MgZn4Ga4 in I4/mmm | DFT (r2SCAN) | modulus of elasticity in shear 10.7 GPa | Young modulus 30.5 GPa | ν 0.43 | mass density 6.40 g/cc | bulk modulus B 68.5 GPa | universal anisotropy index A^U 5.9
ScZrZn2 in P4/mmm | DFT (r2SCAN) | modulus of elasticity in shear 48.9 GPa | Young modulus 125 GPa | ν 0.28 | mass density 6.03 g/cc | bulk modulus B 96.0 GPa | universal anisotropy index A^U 1.8
Y3Mg3ZnAl2 in P-62m | DFT (r2SCAN) | modulus of elasticity in shear 32.1 GPa | Young modulus 81.5 GPa | ν 0.27 | mass density 3.64 g/cc | bulk modulus B 59.0 GPa | universal anisotropy index A^U 3.2
Mn5O9F in P1 | r2SCAN+U+rVV10 | modulus of elasticity in shear 48.9 GPa | Young modulus 120 GPa | ν 0.23 | mass density 4.54 g/cc | bulk modulus B 44.4 GPa | universal anisotropy index A^U 10
DyCuCd in P-62m | DFT (r2SCAN) | modulus of elasticity in shear 32.8 GPa | Young modulus 86.6 GPa | ν 0.32 | mass density 9.16 g/cc | bulk modulus B 80.4 GPa | universal anisotropy index A^U 1.0
PtP2O7 (platinum pyrophosphate) in P-1 | DFT (r2SCAN) | modulus of elasticity in shear 43.1 GPa | Young modulus 109 GPa | ν 0.27 | mass density 4.96 g/cc | bulk modulus B 65.3 GPa | universal anisotropy index A^U 3.2 [experiment: PtP2O7 (phase not stated): density 4.85 g/cm³]
V5Mo3 in P4/mmm | DFT (r2SCAN) | modulus of elasticity in shear 32.3 GPa | Young modulus 92.5 GPa | ν 0.43 | mass density 8.03 g/cc | bulk modulus B 222 GPa | universal anisotropy index A^U 8.8
K2NiAs2 in Cmcm | r2SCAN+rVV10 | modulus of elasticity in shear 15.2 GPa | Young modulus 38.3 GPa | ν 0.26 | mass density 3.71 g/cc | bulk modulus B 26.3 GPa | universal anisotropy index A^U 0.98
PdAu4Sn in C2/m | DFT (r2SCAN) | modulus of elasticity in shear 19.1 GPa | Young modulus 54.7 GPa | ν 0.43 | mass density 15.7 g/cc | bulk modulus B 133 GPa | universal anisotropy index A^U 1.2
manganese titanate-I | r2SCAN+U | modulus of elasticity in shear 69.1 GPa | Young modulus 183 GPa | ν 0.33 | mass density 4.59 g/cc | bulk modulus B 173 GPa | universal anisotropy index A^U 0.51 [experiment: density 4.54 g/cm³ (pyrophanite, specific gravity of mineral), bulk modulus 170 GPa]
Hf2Pt2AlBi in I-42d | DFT (r2SCAN) | modulus of elasticity in shear 64.6 GPa | Young modulus 168 GPa | ν 0.30 | mass density 12.9 g/cc | bulk modulus B 141 GPa | universal anisotropy index A^U 0.10
CrSeS in P-3m1 | r2SCAN+rVV10 | modulus of elasticity in shear 21.7 GPa | Young modulus 55.0 GPa | ν 0.27 | mass density 4.83 g/cc | bulk modulus B 30.4 GPa | universal anisotropy index A^U 6.4
Ba2MgAl in Imm2 | DFT (r2SCAN) | modulus of elasticity in shear 11.6 GPa | Young modulus 29.2 GPa | ν 0.26 | mass density 3.63 g/cc | bulk modulus B 19.9 GPa | universal anisotropy index A^U 0.96
SrCa4Mg2 in Cmmm | DFT (r2SCAN) | modulus of elasticity in shear 7.6 GPa | Young modulus 20.1 GPa | ν 0.32 | mass density 1.79 g/cc | bulk modulus B 18.3 GPa | universal anisotropy index A^U 1.1
LaY2Sn in Cmcm | DFT (r2SCAN) | modulus of elasticity in shear 25.8 GPa | Young modulus 65.8 GPa | ν 0.28 | mass density 5.52 g/cc | bulk modulus B 48.3 GPa | universal anisotropy index A^U 0.61
C23H32N4 in P1 | r2SCAN+rVV10 | modulus of elasticity in shear 5.3 GPa | Young modulus 13.6 GPa | ν 0.29 | mass density 1.23 g/cc | bulk modulus B 9.5 GPa | universal anisotropy index A^U 2.6